Simulation summary

C18H12N6NiS4 (space group #2) / HSE06 / calculated direct band gap 2.12 eV / calculated E_g (with SOC) 2.09 eV
Bi2 In9 Mg1 (space group #123) / r2SCAN / average Bader volume of Mg 9.1 Å^3 / average Bader volume of In 27.8 Å^3 / average Bader volume of Bi 32.9 Å^3
Ce1 Na1 P2 S6 (space group #2) / HSE06 / calculated E_g 3.60 eV
Ca1 In1 Rh2 (space group #225) / r2SCAN / calcium 3d density of states at the Fermi energy per eV per calcium atom 0.17 / rhodium 4d density of states at the Fermi energy per eV per rhodium atom 0.59 / indium 5s density of states at the Fermi energy per eV per indium atom 0.099 / indium 5p density of states at the Fermi energy per eV per indium atom 0.26
Ag2 Ba1 In3 (space group #63) / r2SCAN / plasma frequency 2.66 eV / RMS Fermi velocity 5.19 ×10⁵ m/s / λ × ρ_0 38.9 ×10⁻¹⁶ Ω m² / smallest intraband plasma frequency 1.83 eV / largest principal plasma frequency 3.02 eV / resistivity–mean free path product along the best axis 31.4 ×10⁻¹⁶ Ω m²
Ag1 Cs3 S2 (space group #167) / HSE06 / calculated E_g 3.11 eV
TiInBi (space group Fddd) / r2SCAN / average Bader volume of Ti 13.2 Å^3 / average Bader volume of In 27.1 Å^3 / average Bader volume of Bi 31.2 Å^3
Zr2MoGa (space group P4/mmm) / r2SCAN / imaginary part of the interband dielectric function at 0.5 eV 58 / imaginary part of the interband dielectric function at 0.75 eV 40 / imaginary part of the interband dielectric function at 1 eV 25 / imaginary part of the interband dielectric function at 1.25 eV 24 / imaginary part of the interband dielectric function at 1.5 eV 24 / imaginary part of the interband dielectric function at 2 eV 22
BiMn4Se8 (space group R-3m) / r²SCAN+rVV10 / ΔE_f -0.63 eV atom⁻¹
SrPd3Sn (space group Imma) / r2SCAN / imaginary part of the interband dielectric function at 3 eV 9.8 / imaginary part of the interband dielectric function at 5 eV 4.2
TiAg3Au6 (space group P21/m) / r2SCAN / calculated E_g (with SOC) 0.00 eV
In1 Sc1 Zr4 (space group #65) / r2SCAN / ΔE_f -0.19 eV atom⁻¹
Sr2P4O12·6H2O (space group #2) / r2SCAN / mean atomic volume 10.5 Å3/atom [experiment: volume 10.60 Å³/atom (diffraction)]
Ac3 La1 N4 (space group #65) / r2SCAN / lanthanum 5d density of states at the Fermi energy per eV per lanthanum atom 0.017 / lanthanum 4f density of states at the Fermi energy per eV per lanthanum atom 0.001 / actinium 6d density of states at the Fermi energy per eV per actinium atom 0.015 / actinium 5f density of states at the Fermi energy per eV per actinium atom 0.001 / nitrogen 2p density of states at the Fermi energy per eV per nitrogen atom 0.041
Dy1 Li1 Se2 (space group #166) / r2SCAN / mean atomic volume 23.1 Å3/atom
Au1 Pd1 Sc1 Y1 (space group #216), gold-197 Mössbauer spectra / r2SCAN / quadrupolar splitting for Au 0.00 mm/s
I1 K4 P21 (space group #63) / r²SCAN+rVV10 / CBM effective mass 0.98 m_0
Al3 Hf3 Pt1 Si2 (space group #189) / r2SCAN / average imaginary part of the interband relative permittivity (800–2500 nm) 33
La2 Rh2 Sn1 (space group #15) / r2SCAN / ΔE_f -0.88 eV atom⁻¹
C13H9NO6 (space group P-1) / r²SCAN+rVV10 / energy separation between the two highest valence bands 0.08 eV
Ag1 Te1 (space group #62) / r²SCAN+rVV10 / average QTAIM charge of Ag 0.16 e / average QTAIM charge of Te -0.16 e
La3NiRh2Sn3 (space group P-62m) / r2SCAN / modulus of rigidity 40.4 GPa / E 106 GPa / Poisson ratio 0.31 / ρ 8.45 g/cm^3 / bulk modulus of elasticity 95.2 GPa / universal anisotropy index A^U 0.10
Sr3PaV2O9 (space group P1) / r²SCAN+U / electron DOS mass m_de 7.3 m_0 / N_C (300 K) 5e+20 per cm³ / energy difference from the first conduction band to the next with the same spin 0.00 eV / absolute energy difference between the majority- and minority-spin conduction band edges 0.73 eV / effective hole mass 2.9 m_0 / valence-band density-of-states effective mass 4.9 m_0
Cl2 Cs8 O3 (space group #12) / HSE06 / calculated direct band gap 2.29 eV / calculated E_g (with SOC) 2.24 eV
CaYAgSe2S (space group Cmcm) / r2SCAN / electric field gradient (EFG) V_zz at silver nuclei 2.50 ×10²¹ V/m² / Ag-site field-gradient asymmetry parameter 0.10 / electric field gradient (EFG) V_zz at calcium nuclei -1.35 ×10²¹ V/m² / Ca-site field-gradient asymmetry parameter 0.76 / magnitude of the Ca quadrupole coupling constant 1.34 MHz / highest-frequency Ca NQR line 0.269 MHz
PbRu2O6 (space group P-31m) / r2SCAN / size of the spin moment per ruthenium atom with spin-orbit interaction included 1.33 μ_B
Al1 Y6 Zn1 (space group #139) / r2SCAN / ΔE_f -0.18 eV atom⁻¹
Ba1 F1 Sb1 Se2 (space group #129) / HSE06 / calculated direct band gap 0.31 eV / calculated E_g (with SOC) 0.19 eV / calculated direct band gap with SOC 0.19 eV
Hf1 N2 Np1 Te1 (space group #11) / r²SCAN shifted to the HSE06 gap / refractive index in the long-wavelength limit 3.12 / high-frequency dielectric constant ε_∞ 9.74 / refractive index at 589 nm 3.58 / static electronic birefringence 0.244 / birefringence (λ = 589 nm) 0.419 / threshold energy for direct absorption of 1 per micrometer 1.66 eV
Ga2 La3 Ni3 (space group #63) / r2SCAN / shortest Ni–Ga bond length 2.52 Å / shortest La–Ni bond length 2.85 Å
Cs1 K1 Nb1 S1 Se2 (space group #12) / r²SCAN+rVV10 / E_hull 44 meV atom⁻¹ / atomization energy per atom 4.17 eV atom⁻¹ / ρ 3.71 g/cm^3
Nb9Mn4Ge (space group I4/mcm) / r2SCAN / g(E_F) 0.71 per eV per atom